First-principles data

Calculations on FeOs2O6 (space group C2, #5) with r2SCAN+U yield a G of 120 GPa and an E-modulus of 311 GPa. With r2SCAN+rVV10, we obtain for Ra2CdAs2 (space group Ibam) a net magnetic moment μ of 0.00 μB/atom. Calculations on CsMgNpSe2S (space group Cmcm, #63) with r²SCAN yield an average volume per atom of 31.8 A^3/atom. With r²SCAN, we obtain for γ-iron oxyhydroxide (space group Cmcm, #63) a computed lowest direct bandgap of 1.59 eV. With r²SCAN, we obtain for Pb2TcO4 (space group P4_2/mbc, #135) an average volume per atom of 16.8 A^3/atom. With r²SCAN, we obtain for lead dioxide (space group Pnma, #62) an enthalpy of formation of -0.90 eV atom⁻¹. In the lab, PbO2 (P42/mnm) shows a formation enthalpy of -276.65 kJ/mol (298 K). Calculations on WMoOsB (space group R3m, #160) with a learned potential, which relaxed it where DFT didn't yield a volume from machine-learning force field relaxation without DFT refinement of 13.11 A^3/atom, a formation energy after relaxation with a machine-learned potential only of 0.042 eV atom⁻¹ and a MLIP E_hull (MLIP-relaxed structure) of 308 meV/atom. Calculations on beta-tellurium trioxide with r2SCAN+rVV10 yield an enthalpy of formation of -1.04 eV atom⁻¹. As measured, it has a formation enthalpy of -348 kJ/mol (298 K). Calculations on RuReO4 (space group P2_1, #4) with GGA-PBEsol yield a D_calc of 9.25 g/cc and an electronic density of states at the Fermi level N(EF) of 0.42 per eV per atom. With r²SCAN, we obtain for Ta3O7F (space group Cmmm, #65) a K0 of 256 GPa. With HSE06, we obtain for TlGa2ClF6 (space group Pc) a computed bandgap energy of 4.91 eV. Calculations on tetragonal BaC2 (space group I4/mmm) with r²SCAN yield a D_calc of 3.86 g/cc and a cohesive energy (E_coh) of 5.84 eV atom⁻¹. Measurements on it find a density of 3.9 g/cm³ (X-ray density). With vdW-DF3-opt2, we obtain for 3R-molybdenum disulfide a computed bandgap energy of 0.82 eV. Calculations on titanium monoboride (space group Pnma, #62) with r²SCAN yield a G of 202.1 GPa and an E-modulus of 462 GPa. In experiments on TiB (Pnma), the Young's modulus is 371 GPa. Calculations on Cs2ZnHfTe4 (space group I-42m, #121) with GGA-PBE yield a D_calc of 5.32 g/cc, a decomposition energy ΔEd (compound minus competing phases) of 66 meV/atom and a cohesive energy (E_coh) of 3.14 eV atom⁻¹. With HSE06, we obtain for ferroelectric barium aluminate an enthalpy of formation of -3.17 eV atom⁻¹. When BaAl2O4 (hexagonal, P63) is measured, the formation enthalpy is -2324.2 kJ/mol, or -3.4412 eV/atom (298 K). With GGA-PBE, we obtain for LiVMoCl6 (space group Fdd2, #43) a net magnetic moment μ of 0.00 μB/atom. With r²SCAN, we obtain for Li2ThTeO6 (space group P42/m) an average volume per atom of 12.4 A^3/atom. With r²SCAN, we obtain for TaMoC2 (space group R-3m, #166) a K0 of 341 GPa. With r²SCAN, we obtain for Li2PrPb6 (space group F-43m, #216) a D_calc of 9.09 g/cc, a decomposition energy ΔEd (compound minus competing phases) of 123 meV/atom and an electronic density of states at the Fermi level N(EF) of 0.41 per eV per atom. With RPBE against the same mixture, we obtain for MoBe22 (space group Fd-3m, #227) (compare: mixture) a RPBE reaction energy for formation from the competing phases of 19 meV/atom. With r²SCAN, we obtain for Mn2VSbO6 (space group R3, #146) a maximum on-site magnetic moment of 4.09 Bohr magnetons, a spontaneous magnetization of 0.21 T and a lowest energy among non-FM spin configurations, referenced to FM of -37 meV per magnetic atom. Calculations on nickel diantimonide (space group I4/mcm, #140) with r²SCAN yield an average volume per atom of 20.0 A^3/atom. Experiment gives NiSb2 (Pnnm) a volume of 20.95 Å³/atom (diffraction). With r²SCAN, we obtain for K2CaPbO4 (space group C2/m, #12) a ΔE for O2 release of 2.95 eV per molecule and a first-step weight loss due to O2 release of 4.1 %. With r²SCAN, we obtain for Gd6PdGa2 (space group Immm, #71) a net magnetic moment μ of 0.00 μB/atom. Calculations on K2LiCoBr6 (space group P-3m1, #164) with r2SCAN+rVV10 yield an enthalpy of formation of -1.32 eV atom⁻¹. With r²SCAN, we obtain for LiCu4FeO8 (space group P2/m, #10) an average volume per atom of 11.6 A^3/atom. With GGA-PBE, we obtain for selenium disulfide (space group C2, #5) (spin-unpolarized) a D_calc of 2.37 g/cc and a cohesive energy (E_coh) of 2.86 eV atom⁻¹. With r2SCANh, we obtain for Na2MgPdH4 (space group P4/mmm) a computed lowest direct bandgap of 1.24 eV, a D_calc of 3.00 g/cc and a decomposition energy ΔEd (compound minus competing phases) of 79 meV/atom. Calculations on CaV2O6 (space group C2/m) with HSE06 yield a computed bandgap energy of 4.44 eV. Calculations on BaNi3O6 (space group C2/m, #12) with r2SCAN+U yield a maximum on-site magnetic moment of 1.66 Bohr magnetons, a spontaneous magnetization of 0.00 T and a lowest energy among non-FM spin configurations, referenced to FM of -4 meV per magnetic atom. Calculations on U3B2C (space group P3m1, #156) with r²SCAN yield a D_calc of 15.06 g/cc, a decomposition energy ΔEd (compound minus competing phases) of 168 meV/atom, a cohesive energy (E_coh) of 6.32 eV atom⁻¹ and an electronic density of states at the Fermi level N(EF) of 0.85 per eV per atom.